{"compound": "monoclinic Mg3VO4", "space_group": "P2/c, #13", "system": "(100) in-plane biaxial strain of -1.2%", "method": "evGW0@r2SCAN", "calculated band gap [eV]": 3.52}
{"compound": "rhombohedral Hg4MgS4Se", "space_group": "R3m, #160", "method": "PBEsol", "remark": "without LO-TO splitting", "highest zone-center phonon [cm-1]": 350}
{"compound": "AlGaN2", "space_group": "P4/mmm", "method": "HSE06", "remark": "doubtful: it includes the strain energy of another functional's geometry", "energy of mixing from AlN and GaN in the Fm-3m structure [meV/atom]": 37.61}
{"compound": "tetragonal Be2GeSiP4", "space_group": "I-4, #82", "method": "r²SCAN", "electron effective mass [m_e]": 0.33}
{"compound": "monoclinic calcium peroxide", "space_group": "C2/c, #15", "method": "HSE06+BSE", "binding energy of the lowest direct exciton [eV]": 1.990, "refractive index at 589 nm with excitons": 1.863, "expt.": "CaO2 (tetragonal, I4/mmm): refractive index 1.895 (at 589 nm)"}
{"compound": "orthorhombic K2OsO2Br3Cl", "space_group": "Fmm2, #42", "method": "PBEsol", "calculated band gap [eV]": 1.64}
{"compound": "La6P2SeS3", "space_group": "C2", "method": "r²SCAN", "density [g/cm³]": 5.525, "mean distance to the nearest neighbour [Å]": 2.956, "lattice constant a [Å]": 7.326, "lattice constant b [Å]": 12.71, "lattice constant c [Å]": 7.328, "β of the conventional cell [°]": 109.4}
{"compound": "orthorhombic BaSrCu2Cr2As4", "space_group": "C222, #21", "method": "PBEsol", "magnetic moment [μB/atom]": 0.59}
{"compound": "α-magnesium sulfate", "method": "MS2", "calculated smallest direct gap [eV]": 6.489}
{"compound": "cubic Sr3PBr3", "space_group": "Pm-3m, #221", "method": "PBEsol", "electron effective mass [m_e]": 0.38}
{"compound": "tetragonal BaBiO2I", "space_group": "I4mm, #107", "method": "r²SCAN", "lowest optical phonon at the zone centre (negative if imaginary) [cm⁻¹]": 52.69}
{"compound": "tetragonal ZrAlC2", "space_group": "P4/mmm, #123", "method": "PBEsol", "elastic constant C13 [GPa]": 117.0, "elastic constant C33 [GPa]": 329.7, "elastic constant C44 [GPa]": 87.60, "Poisson's ratio (Hill average)": 0.272, "longitudinal speed of sound in a polycrystal [km/s]": 8.153, "transverse speed of sound in a polycrystal [km/s]": 4.562}
{"compound": "NbRu2Cu", "space_group": "Fm-3m", "method": "PET-MAD-S 1.6 (machine-learned potential)", "bulk modulus [GPa]": 204}
{"compound": "orthorhombic Cs2Ni4Se3S", "space_group": "Amm2, #38", "method": "SevenNet-l3i5 (machine-learned potential)", "remark": "doubtful: it relaxed to a cell whose proportions differ from the given one's by over 8%", "formation energy [eV/atom]": -0.58}
{"compound": "TaIrSi", "space_group": "F-43m", "system": "-0.75% biaxial strain in the (001) plane", "method": "r²SCAN", "density [g/cm³]": 12.92, "mean distance to the nearest neighbour [Å]": 2.559, "shortest distance from Ta to its first shell of neighbours [Å]": 2.559, "longest distance from Ta to its first shell of neighbours [Å]": 2.559, "strain normal to the (001) plane [%]": 0.866}
{"compound": "trigonal HfZr2Se3Te3", "space_group": "P3m1, #156", "system": "P = 3 GPa", "method": "rev-vdW-DF2", "volume [Å³/atom]": 25.9}
{"compound": "tetragonal tungsten oxytetrachloride", "space_group": "I4, #79", "system": "(001) in-plane biaxial strain of -0.5%", "method": "LDA", "volume [Å³/atom]": 20.4, "expt.": "unstrained WOCl4 (I4): volume 23.94 Å³/atom (diffraction)"}
{"compound": "monoclinic TaWSe3S", "space_group": "Pm, #6", "system": "(001) in-plane biaxial strain of +0.75%", "method": "HSE06+D3(BJ)", "density of states within about 0.2 eV of the Fermi level [states/eV per atom]": 0.319, "energy relative to the unstrained cell [meV/atom]": 1.595, "mean in-plane stress, positive in tension [GPa]": 1.906}
{"compound": "PtSiP2", "space_group": "P-4m2", "method": "LDA", "lowest optical phonon at the zone centre (negative if imaginary) [cm⁻¹]": 119.8}
{"compound": "trigonal Pt2Zn2Ge", "space_group": "P-3m1, #164", "method": "HSE06", "remark": "doubtful: it includes the strain energy of another functional's geometry", "formation energy [eV/atom]": -0.50}
{"compound": "monoclinic YPb2BiO6", "space_group": "C2/m, #12", "method": "SevenNet-0 (machine-learned potential)", "shear modulus (Hill average) [GPa]": 47.08, "Young's modulus (Hill average) [GPa]": 124.4, "Poisson's ratio (Hill average)": 0.321, "longitudinal speed of sound in a polycrystal [km/s]": 4.585, "transverse speed of sound in a polycrystal [km/s]": 2.352, "elastic Debye temperature [K]": 312.8}
{"compound": "tetragonal Au2InAlTe4", "space_group": "I-4, #82", "method": "r²SCAN", "lowest optical phonon at the zone centre (negative if imaginary) [cm⁻¹]": 16.60}
{"compound": "orthorhombic Sr2CdAu", "space_group": "Amm2, #38", "method": "HSE06", "density of states within about 0.2 eV of the Fermi level [states/eV per atom]": 0.594, "mean Fermi velocity [10⁵ m/s]": 4.749}
{"compound": "hexagonal WSSe", "space_group": "P-6m2, #187", "system": "under +1.2% shear between [1-100] and [0001]", "method": "GFN1-xTB (tight binding)", "remark": "doubtful: it relaxed to a cell whose proportions differ from the given one's by over 8%; without LO-TO splitting", "highest zone-center phonon [cm-1]": 439, "expt.": "WSSe (P3m1): highest zone-centre phonon 422 cm⁻¹ (film, 1 layer, 10 K, Raman)"}
{"compound": "hexagonal tungsten tetraboride", "space_group": "P63/mmc, #194", "method": "HSE06", "remark": "doubtful: it includes the strain energy of another functional's geometry", "formation energy [eV/atom]": -0.24}
{"compound": "cubic Ba2TlTaO6", "space_group": "Fm-3m, #225", "method": "PET-MAD-S 1.6 (machine-learned potential)", "volume [Å³/atom]": 15.0}
{"compound": "tetragonal MgHfN2", "space_group": "I41/amd, #141", "method": "PET-OMat-S (machine-learned potential)", "formation energy [eV/atom]": -1.53}
{"compound": "rhombohedral magnesium cyanamide", "space_group": "R-3m, #166", "system": "+2% [0001] uniaxial strain", "method": "r²SCAN", "lattice constant a [Å]": 3.238, "lattice constant c [Å]": 14.41, "density [g/cm³]": 2.449, "mean distance to the nearest neighbour [Å]": 1.473, "shortest distance from N to its first shell of neighbours [Å]": 1.229, "longest distance from N to its first shell of neighbours [Å]": 1.229, "expt.": "unstrained MgCN2 (R-3m): a = 3.273, c = 14.128 Å (powder X-ray diffraction)"}
{"compound": "tetragonal La2O2ClBr", "space_group": "P4mm, #99", "method": "HSE06", "formation energy [eV/atom]": -3.29}
{"compound": "trigonal Al3AsSb2", "space_group": "P3m1, #156", "system": "P = 1 GPa", "method": "r²SCAN", "lattice constant a [Å]": 4.232, "lattice constant c [Å]": 10.38, "density [g/cm³]": 4.119, "mean distance to the nearest neighbour [Å]": 2.554, "shortest distance from Sb to its first shell of neighbours [Å]": 2.621, "longest distance from Sb to its first shell of neighbours [Å]": 2.657}
{"compound": "orthorhombic BaYCuS3", "space_group": "Cmcm, #63", "method": "HSE06", "calculated band gap [eV]": 2.15}
{"compound": "IF", "space_group": "Cmcm", "method": "TPSS", "calculated band gap [eV]": 0.68}